Simulation summary

[PET-OMat-S (machine-learned potential)] MoLi7 (Fm-3m): E_form = 0.37 eV per atom
[r2SCAN] Hf5AlSiC3 (R3m, rhombohedral) (remark: doubtful: it includes the strain energy of another functional's geometry): E_form = -0.93 eV per atom
[LDA] ordered K3P0.5As0.5 (P-6m2, hexagonal) (remark: doubtful: it includes the strain energy of another functional's geometry): E_form = -0.31 eV per atom
[PET-OMat-S (machine-learned potential)] Ta2WCo9 (R3m, rhombohedral): E_form = -0.20 eV per atom
[vdW-DF-C09] Ge2SbGaSe5 (P3m1): E_form = -0.35 eV per atom
[PBEsol] Mg2ZnO3 (C2/m, monoclinic), C2/m-type order, 44% pairs of dissimilar atoms: E_form = -2.35 eV per atom
[MACE-MPA-0+D3(BJ) (machine-learned potential)] Sc3TaO7 (Cmmm, orthorhombic): E_form = -3.38 eV per atom
[PBEsol] ZrMoO5 (Pm, monoclinic): E_form = -2.56 eV per atom
[LDA] BiInO2S (I4mm): E_form = -1.21 eV per atom
[PBE+U] Sr2LuNi3O7 (Pmm2): E_form = -2.25 eV per atom
[PET-MAD-S 1.6 (machine-learned potential)] In5ScN6 (P31m, trigonal): E_form = -0.41 eV per atom
[PBE+D3(BJ)] In5NP3As (P1), P1 order: E_form = -0.09 eV per atom
[SevenNet-l3i5 (machine-learned potential)] KNbF6 (P42/mcm): E_form = -3.15 eV per atom
[PBE] PbTiO3 (I4/mcm, tetragonal): E_form = -2.30 eV per atom [experiment: PbTiO3 (distorted CaTiO3 type, P4mm): formation enthalpy = -286.5 kcal/mol (298 K)]
[SevenNet-l3i5 (machine-learned potential)] ordered CrW0.5Mo0.5N2 (P3m1, trigonal): E_form = -0.44 eV per atom
[LDA] InSbSeTe2 (R3m): E_form = -0.26 eV per atom
[optB88-vdW] FePt2Ni (Pmmm, orthorhombic): E_form = -0.18 eV per atom
[rSCAN] ordered Ba0.5Ca0.5Zr0.5Ti0.5O3 (F-43m, cubic) (remark: doubtful: it includes the strain energy of another functional's geometry): E_form = -3.47 eV per atom
[PBE] ScNbO4 (P-4m2, tetragonal): E_form = -2.96 eV per atom
[PET-OMat-S (machine-learned potential)] Y2Li2MgSn (P-6m2, hexagonal): E_form = -0.28 eV per atom
[PBEsol] ordered Mg0.5Zn0.5Se (P3m1, trigonal): E_form = -0.92 eV per atom
[PBE] wurtzite SnC (P63mc): E_form = 0.75 eV per atom
[PBEsol] ordered Ta0.5Nb0.5Co3 (P4/mmm, tetragonal): E_form = -0.24 eV per atom
[TPSS] ZrSiO4 (P21, monoclinic) (remark: doubtful: it includes the strain energy of another functional's geometry): E_form = -2.95 eV per atom [experiment: ZrSiO4 (I41/amd): formation enthalpy = -2024 kJ/mol (298 K, NIST-JANAF thermochemical tables)]
[PBE] Ga4Al3Sb3As4 (R3m): E_form = -0.27 eV per atom
[PET-OMAD-S (machine-learned potential)] RhSe2 (P63/mmc, hexagonal) (remark: doubtful: it includes the strain energy of another functional's geometry): E_form = -0.15 eV per atom
[SCAN] Cd4SSe3 (P4/mmm) (remark: doubtful: it includes the strain energy of another functional's geometry): E_form = -0.59 eV per atom
[SevenNet-l3i5 (machine-learned potential)] Nb3Co3GeSi2 (P-6, hexagonal): E_form = -0.59 eV per atom
[PBE] TlSbTi2O6 (Amm2) (remark: doubtful: it includes the strain energy of another functional's geometry): E_form = -2.11 eV per atom
[r2SCAN] ordered Sc0.25Al0.75N (Cm, monoclinic) (remark: doubtful: it includes the strain energy of another functional's geometry): E_form = -1.66 eV per atom
[PBE] CrPS4, sheet (remark: doubtful: it includes the strain energy of another functional's geometry): E_form = -0.44 eV per atom
[MACE-MPA-0+D3(BJ) (machine-learned potential)] pyrite-type CdS2: E_form = -0.47 eV per atom